Calculated properties

GGA-PBEsol predicts that Al3P2Sb (Cm) has a calculated smallest direct gap of 0.744 eV. r²SCAN gives Rb3K3Hg3TeSe2 (Imm2) a density of 5.016 g/cm³, a mean distance to the nearest neighbour of 3.496 Å, a lattice constant a of 5.806 Å, a lattice constant b of 17.42 Å, a lattice constant c of 8.252 Å and a mean distance from Te to its 8 nearest neighbours of 3.672 Å. LDA predicts that Zr3SeS5 (R3) (+0.5% biaxial strain in the (0001) plane) has an energy relative to the unstrained cell of 0.562 meV/atom and a mean in-plane stress, positive in tension of 0.832 GPa. r²SCAN predicts that BaTiSe3 (P4mm) has a density of states within about 0.2 eV of the Fermi level of 0.135 states/eV per atom. PET-OMat-S (machine-learned potential) gives CuAu2Zn (P4mm) (remark: without LO-TO splitting) a top optical phonon of 174 cm⁻¹. LDA gives BaIn2P2 (P63/mmc) a volume of 26.8 Å³ per atom. In the lab, BaIn2P2 (P21/m) shows a volume of 26.92 Å³/atom (90 K, diffraction). PET-OMAD-S (machine-learned potential) gives Mg2AuCu (P4/mmm) a lowest optical phonon at the zone centre (negative if imaginary) of 49.77 cm⁻¹. LDA gives Sc2TeS (P63/mmc) (-3.6% biaxial strain in the (0001) plane, other dimensions held) a density of states within about 0.2 eV of the Fermi level of 0.251 states/eV per atom, an energy relative to the unstrained cell of 38.39 meV/atom and a mean in-plane stress, positive in tension of -9.078 GPa. GGA-PBEsol gives hexagonal CsMgCl3 (remark: without LO-TO splitting) a top optical phonon of 382 cm⁻¹. GGA-PBEsol predicts that TiPt2 (Cmcm) has a volume of 15.1 Å³ per atom. HSE gives HfNb3PdIn (P1) an energy of formation of -0.24 eV per atom. HSE predicts that SrGeSn2O6 (Imm2) has an energy of formation of -1.79 eV per atom. GLLB-SC gives YTeF (P6_3mc) (on the lattice of YSeF) a calculated smallest direct gap of 2.917 eV. r²SCAN gives CoCuIn3 (P3m1) a volume of 18.1 Å³ per atom. PET-MAD-S 1.6 (machine-learned potential) predicts that Ru2Al3 (I4/mmm) (+2.25% shear strain between [100] and [001]) (remark: without LO-TO splitting) has a top optical phonon of 411 cm⁻¹. r²SCAN+rVV10 predicts that Ba2ZrPbO6 (Fm-3m) has an energy of formation of -2.84 eV per atom.